Computed values

At the MACE-MPA-0 (machine-learned potential) level, GaMnGe (No. 129) (uniaxial strain ∥ [100]: -0.8%) shows an elastic strain energy of 0.368 meV atom⁻¹ and a longitudinal stress in uniaxial tension (+) or compression (−) of -0.986 GPa.

At the r2SCAN meta-GGA level, Li₂SiSe₂S (No. 9) (remark: doubtful) shows a CBM effective mass of 1.13 m_e.

At the WC level, RhNaS₂ (No. 164) shows a harmonic average of the effective mass of holes over crystal directions of 1.308 m_e.

At the r²SCAN+D3(BJ) level, Cd2Zn2S3Se (Cmm2) shows a mean clamped-ion dielectric constant of 5.750 and a static refractive index n(0) averaged over directions of 2.398.

At the PBEsol+DMFT level, GaZnTiZr (No. 119) shows a maximum dynamically screened moment of a d shell in the paramagnetic state of 0.328 Bohr magnetons, a maximum instantaneous local moment of a d shell of 1.684 Bohr magnetons and a quasi-particle mass in units of the bare band mass of 1.200.

At the HSE06 hybrid DFT level, GaAlNi (No. 38) (constrained to the NiZnGa lattice) shows a calculated bandgap of 0.0 eV.

According to MS2, AlInTiHf (No. 99) has a volume of 18 A^3/atom.

At the RPA@PBEsol level, TiVWC₃ (No. 174) (remark: doubtful: it includes the strain energy of another functional's geometry) shows an enthalpy of formation of -0.1 eV per atom.

According to r²SCAN+D3(BJ), 1T-hafnium(IV) selenide has a volume of 25 A^3/atom.

According to r²SCAN+SOC, SnPb₂Se₂Te (No. 164) (biaxial ε∥ = +3%, (101̄0) plane) has an elastic strain energy of 12.76 meV atom⁻¹ and an average in-plane stress (tensile positive) of 2.186 GPa.

According to DFT (PBEsol), Ti3Mo2 (R-3m) (+2% biaxial strain in the (0001) plane, other dimensions held) (remark: without LO-TO splitting) has a highest Γ-point phonon frequency of 240 cm^-1.

At the MS-PBEl level, GaV₂C MAX phase (biaxial ε∥ = +3%, (0001) plane) shows a volume of 12 A^3/atom.

According to r2SCAN meta-GGA, Al₃Cu₆MoTa₂ (No. 65) has a volume of 14 A^3/atom.

At the GFN1-xTB (tight binding) level, rucklidgeite (Bi₂PbTe₄) (No. 166) (remark: without LO-TO splitting) shows a highest Γ-point phonon frequency of 190 cm^-1.

At the DFT (PBEsol) level, Ti₄CN₃ (No. 47) shows a DOS within ~0.2 eV of EF of 0.385 states/eV per atom, a GH of 207.3 GPa, a Young's modulus (Voigt–Reuss–Hill average) of 502.9 GPa, a VRH Poisson's ratio of 0.213, a polycrystalline longitudinal sound velocity of 10.26 km s⁻¹ and a polycrystalline transverse sound velocity of 6.199 km s⁻¹.

According to r²SCAN+D3(BJ), TiSn3SSe7 (P3m1) has a calculated direct gap Eg,dir of 0.482 eV.

According to PET-OMat-S (machine-learned potential), Ta₂ZrC (No. 65) has a volume of 16 A^3/atom.

According to r2SCAN meta-GGA, PdCs₂Te₂ (No. 71) has a CBM effective mass of 0.66 m_e.

At the HSE06+D3(BJ) level, SnZrHfSe₆ (No. 149) (biaxial ε∥ = -1%, (0001) plane) shows a volume of 24 A^3/atom.

According to r²SCAN+D3(BJ), BiSbTe₃ (No. 10) (1.5 GPa) has a first-shell Te bond distance (max.) of 3.201 Å and a volumetric strain of -4.270 %.

At the PET-OMat-S (machine-learned potential) level, Mg2STe (R3m) shows an energy relative to the P3m1 phase of 6.48 meV atom⁻¹.

According to MS0, Ag₃CuBr₄ (No. 215) has a volume of 28 A^3/atom.

At the r2SCAN meta-GGA level, hcp metallic silver ((112̄0) biaxial strain, ε∥ = +2%, ε⊥ = 0) shows a DOS within ~0.2 eV of EF of 0.269 states/eV per atom, an average band velocity magnitude at EF of 14.39 10⁵ m/s, an elastic strain energy of 8.889 meV atom⁻¹ and an average in-plane stress (tensile positive) of 4.008 GPa.

At the r²SCAN+D3(BJ) level, GaInTe₃ (No. 36) shows a crystal density of 5.848 g/cm³, an average nearest-neighbor distance of 2.674 Å, a lattice parameter along the a axis of 4.233 Å, a lattice parameter b of 21.86 Å, a c-axis length of 6.962 Å and a mean shortest distance from Te to any other atom of 2.631 Å.

According to r2SCAN meta-GGA, cubic cadmium(II) selenide (No. 216) has an average lattice thermal conductivity at room temperature of 8.847 W/m·K and a direction-averaged lattice contribution to the thermal conductivity at room temperature with every element isotopically pure of 9.152 W/m·K. Experimentally, CdSe (P63mc) has a thermal conductivity of 9 W/(m K) (295 K).

According to SOGGA, Au₂GeSiS₄ (No. 42) has a harmonic average of the effective mass of holes over crystal directions of 0.485 m_e.

At the r2SCAN meta-GGA level, LuKSe₂ (No. 164) (biaxial ε∥ = -1%, (101̄0) plane) shows a calculated direct gap Eg,dir of 2.926 eV.

According to HSE06 hybrid DFT, IrCa₂H₅ (No. 107) has a calculated direct gap Eg,dir of 1.596 eV.

According to DFT (PBEsol), In₂Sc₃YN₆ (No. 156) has a K0 of 193 GPa.

At the HSE06 hybrid DFT level, Al₂GaNP₂ (No. 44) shows a calculated direct gap Eg,dir of 1.463 eV.

At the r2SCAN meta-GGA level, RuTiHf₂N₄ (No. 10) shows a volume of 11 A^3/atom.

At the r2SCAN meta-GGA level, KAsO₃ (potassium metaarsenate) (No. 148) shows an enthalpy of formation of -1.6 eV per atom.